Simulation summary

At the DFT-HSE06 level, RbIn2BiI6 (space group R3) (remark: without LO-TO splitting) shows a highest optical phonon frequency at Γ of 108 cm^-1. According to PBE0, trigonal ordered LiBa0.5Ca0.5As (space group P-3m1, No. 164) (remark: without LO-TO splitting) has a highest optical phonon frequency at Γ of 391 cm^-1. At the DD-PBE0+SOC level, tetragonal CuH4WNS4 (space group I-4, No. 82) shows a calculated band gap of 2.69 eV. According to PET-MAD-S 1.6 (machine-learned potential), A15 Mo3Sn (+1.6% biaxial strain in the (110) plane, other dimensions held) has a lowest zone-center optical phonon frequency (negative if imaginary) of 96.31 cm^-1. At the DFT-r2SCAN level, TiIrRhGa (space group I-4m2) shows a phonon-induced electrical resistivity parallel to the basal plane at 300 K of 82.92 micro-ohm cm, a phonon-induced electrical resistivity in the c direction at 300 K of 7.887 micro-ohm cm, a total EPC strength λ of 0.340 and an electronic MFP λe (T = 300 K) of 11.97 nm. At the DFT-HSE06 level, beta-Ag2CdI4 (space group I-42m, No. 121) (+2.4% biaxial strain in the (100) plane) shows a cell volume per atom of 40.7 Å³ per atom. At the AM05 level, tetragonal LaHf2Zn (space group P4/mmm, No. 123) shows a cell volume per atom of 21.7 Å³ per atom. At the DFT-r2SCAN level, La2CdPbO4Br2 (space group Amm2) shows a cell volume per atom of 22.1 Å³ per atom. According to DFT-r2SCAN, orthorhombic YSc3As3S (space group Amm2, No. 38) has an average distance from Y to its 6 nearest neighbors of 2.808 Å. According to r²SCAN+rVV10, tetragonal Cu4Si (space group I4/m, No. 87) has a calculated band gap of 0.00 eV. At the DFT (LDA) level, rhombohedral AlSiP (space group R3m, No. 160) shows a calculated band gap of 1.00 eV. Measurements on BeO (bromellite, P63mc) at ambient pressure find a highest zone-centre phonon of 1097 cm⁻¹ (Raman). According to DFT-PBEsol, hexagonal BeO (space group P63/m, No. 176) (at 4.5 GPa) (remark: without LO-TO splitting) has a highest optical phonon frequency at Γ of 1074 cm^-1. At the DFT-HSE06 level, tetragonal KrH2 (space group P42/mnm, No. 136) shows a calculated band gap of 9.86 eV. As measured, EuCuSF (P4/nmm) has a volume of 16.85 Å³/atom (diffraction). According to DFT-PBEsol, tetragonal EuCuSF (space group P4/nmm, No. 129) has a cell volume per atom of 15.6 Å³ per atom. At the AFQMC level, tetragonal Cs2MgH4 (space group I4/mmm, No. 139) shows an atomization energy per atom of 2.128 eV per atom. At the DFT-r2SCAN level, Sc4Au3Cd (space group R-3m) (at 3 GPa) shows a lowest zone-center optical phonon frequency (negative if imaginary) of 27.08 cm^-1. At the DFT-PBEsol level, tetragonal RhPd2Sn (space group P4/mmm, No. 123) shows a heat of formation of -0.40 eV per atom. At the SevenNet-0 (machine-learned potential) level, Ca3Cd2P4 (space group C2/m) shows a G_VRH of 18.98 GPa, a modulus of elasticity (Hill average) of 50.99 GPa, a Poisson's ratio νH in the Hill approximation of 0.344, a longitudinal sound velocity vl (polycrystalline) of 4.570 km s⁻¹, a vt (polycrystal) of 2.232 km s⁻¹ and a Debye temperature from elastic constants of 263.6 K. According to DFT-PBEsol, tetragonal Cs2CaI4 (space group I4/mmm, No. 139) has a cell volume per atom of 49.2 Å³ per atom. In the lab, BeTe (F-43m) shows a highest zone-centre phonon of 461 cm⁻¹ (film, Raman scattering). At the rev-vdW-DF2 level, rhombohedral BeTe (space group R-3m, No. 166) (remark: without LO-TO splitting) shows a highest optical phonon frequency at Γ of 465 cm^-1. At the DFT-PBEsol level, orthorhombic BaMgAl3 (space group F222, No. 22) (remark: doubtful: it relaxed to a cell whose proportions differ from the given one's by over 8%) shows a density of electronic states g(E) within roughly 0.4 eV on either side of the Fermi level of 0.381 states/eV per atom and a Γ-point frequency of the computational cell's topmost phonon branch of 332.3 cm^-1. According to DFT (LDA), tetragonal RuAuSn4 (space group P4/mmm, No. 123) has a cell volume per atom of 22.4 Å³ per atom. According to PET-OMAD-S (machine-learned potential), trigonal HgZn2Te3 (space group P3m1, No. 156) has a C44 of 15.56 GPa, a Poisson's ratio νH in the Hill approximation of 0.330, a longitudinal sound velocity vl (polycrystalline) of 3.246 km s⁻¹, a vt (polycrystal) of 1.634 km s⁻¹ and a Debye temperature from elastic constants of 175.3 K. According to SevenNet-l3i5 (machine-learned potential), rhombohedral CaGeIn4O8 (space group R3m, No. 160) has a cell volume per atom of 14.5 Å³ per atom. According to PET-OMAD-S (machine-learned potential), tetragonal CsLi2TeI (space group I4mm, No. 107) has a C44 of 7.14 GPa, a Poisson's ratio νH in the Hill approximation of 0.248, a longitudinal sound velocity vl (polycrystalline) of 2.504 km s⁻¹, a vt (polycrystal) of 1.449 km s⁻¹ and a Debye temperature from elastic constants of 150.4 K. According to PET-OMat-S (machine-learned potential), trigonal Ti3Cu2Al3 (space group P3m1, No. 156) has a heat of formation of -0.15 eV per atom. According to PET-OMat-S (machine-learned potential), tetragonal AgAlTe2 (space group P-4m2, No. 115) has a lowest zone-center optical phonon frequency (negative if imaginary) of 41.87 cm^-1, a direction-averaged lattice contribution to the thermal conductivity at 300 K of 2.316 W/m-K, a phonon thermal conductivity perpendicular to the c-axis at 300 K of 2.594 W/m-K, a lattice thermal conductivity κL along c at 300 K of 1.761 W/m-K and an isotropic average of the lattice thermal conductivity tensor at 300 K in the absence of isotopic disorder of 2.332 W/m-K. According to DFT-r2SCAN, tetragonal HfZr2Ru3 (space group P4/mmm, No. 123) has a cell volume per atom of 17.2 Å³ per atom. At the OFR2 level, hexagonal Ti2NAs (space group P63/mmc, No. 194) shows a cell volume per atom of 12.7 Å³ per atom. At the OFR2 level, Ti3Au (space group I4/mmm) (on the lattice of Ti3Cu) (remark: doubtful) shows an average vF of 1.935 10⁵ m/s. At the DFT-PBEsol level, tetragonal Sc4In2N (space group I4/mmm, No. 139) (remark: without LO-TO splitting) shows a highest optical phonon frequency at Γ of 491 cm^-1. At the PET-OMat-S (machine-learned potential) level, trigonal SrYPt2Zn2 (space group P-3m1, No. 164) shows a bulk modulus of 68 GPa.